DFT results

hexagonal LaAuGe (P6₃mc, #186), -1.5% biaxial strain in the (0001) plane; LDA; calculated energy band gap 0.0 eV
tetragonal CdZnS₂ (P4̄m2, #115); WC; calculated energy band gap 1.3 eV
BaAlGeH (P3m1); PBE0@PBE; calculated energy band gap 1.7 eV
CsCl-type VRu, +3.6% shear strain between [001] and [110]; PBE; calculated energy band gap 0.0 eV; vs lab value: unstrained VRu (CsCl type, Pm-3m): band gap = 0 eV (a metal, no gap)
anti-La2O3-type Mg₃Sb₂, -1.5% uniaxial strain along [11-20]; HSE06@PBE; calculated energy band gap 0.5 eV; vs lab value: unstrained Mg3Sb2 (P-3m1): band gap = 0.82 eV (0 K)
rock-salt ScSb (Fm-3m), +0.5% biaxial strain in the (110) plane; PBE; calculated energy band gap 0.0 eV
cubic Ba₃SrS₄ (Pm3̄m, #221); LDA; calculated energy band gap 2.0 eV
trigonal TiSiC₂ (P3m1, #156), +0.75% uniaxial strain along [11-20]; MS2 (remark: doubtful: the k-points may have missed a band edge, or a crossing of bands); calculated energy band gap 1.2 eV
tetragonal Ga₃AlAs₄ (P4̄m2, #115); GLLB-SC; calculated energy band gap 1.5 eV; vs lab value: Ga0.75Al0.25As (alloy, F-43m): band gap = 1.81 eV (film, 300 K, direct, reflectivity)
hexagonal LaInGe (P6₃/mmc, #194); PBEsol; calculated energy band gap 0.0 eV
half-Heusler LuAuSn; r2SCAN (remark: doubtful: so small a gap may close between the k-points); calculated energy band gap 0.1 eV
γ-TiCu (P4/nmm), at 3 GPa; PBEsol; calculated energy band gap 0.0 eV
zinc-blende ZnSe; PW91; calculated energy band gap 1.2 eV; vs lab value: band gap = 2.6 eV (300 K)
tetragonal PtS; GW (G0W0@PBEsol); calculated energy band gap 1.2 eV; vs lab value: optical gap = 0.8 eV (tetragonal, B17, polycrystal)
tetragonal Pb₂SnS₂Se (I4/mmm, #139), -0.75% biaxial strain in the (001) plane; LDA; calculated energy band gap 0.0 eV
zinc-blende ZnO, +3% biaxial strain in the (111) plane, other dimensions held; GW (G0W0@PBE); calculated energy band gap 1.6 eV; vs lab value: unstrained ZnO (zinc blende, F-43m): band gap = 3.27 eV
tetragonal Ag₂HgI₄ (P4̄2m, #111); r2SCANh; calculated energy band gap 2.0 eV; vs lab value: Ag2HgI4 (I-4): band gap = 2.45 eV (nanostructure, diffuse reflectance)
cubic HfPtSi (F4̄3m, #216), -1.5% biaxial strain in the (111) plane; vdW-DF-cx; calculated energy band gap 1.2 eV
zinc-blende BN; LDA; calculated energy band gap 4.3 eV; vs lab value: band gap = 6.36 eV (cubic)
rock-salt BaTe (Fm-3m); WC; calculated energy band gap 1.5 eV
trigonal GaBP₂ (P3m1, #156); GW (G0W0@PBE); calculated energy band gap 1.1 eV
rhombohedral RbO₃Br (R3m, #160), +0.5% biaxial strain in the (0001) plane; HSE06@PBE; calculated energy band gap 5.3 eV
trigonal CaCd₂As₂ (P3̄m1, #164), on the lattice of CaZn2As2; r2SCAN; calculated energy band gap 1.0 eV
tetragonal Ge₃Si (P4̄m2, #115), +4.5% uniaxial strain along [001]; MS2; calculated energy band gap 0.4 eV
tetragonal Pb₂TeS (P4/mmm, #123); mBJ; calculated energy band gap 0.4 eV
trigonal BAlP₂ (P3m1, #156); GW (G0W0@PBE); calculated energy band gap 1.1 eV
InAl2N3 (P3m1), +3% biaxial strain in the (0001) plane; PBEsol; calculated energy band gap 1.2 eV
B1 PbSe, +3% uniaxial strain along [001]; WC; calculated energy band gap 0.4 eV; vs lab value: unstrained PbSe (cubic, Fm-3m): band gap = 0.27 eV (300 K)
zinc-blende ZnS, -1.5% uniaxial strain along [001]; GW (G0W0@PBE); calculated energy band gap 3.3 eV; vs lab value: unstrained ZnS (sphalerite, F-43m): band gap = 3.7 eV (0 K)
trigonal Ru₂CuNi (P3m1, #156); LDA; calculated energy band gap 0.0 eV
tetragonal Cu₂HgI₄ (P4̄2m, #111); r2SCAN; calculated energy band gap 0.5 eV; vs lab value: Cu2HgI4 (I-42m): band gap = 1.96 eV (film, optical measurement)
Ta2WN3 (P-6m2); LDA; calculated energy band gap 0.0 eV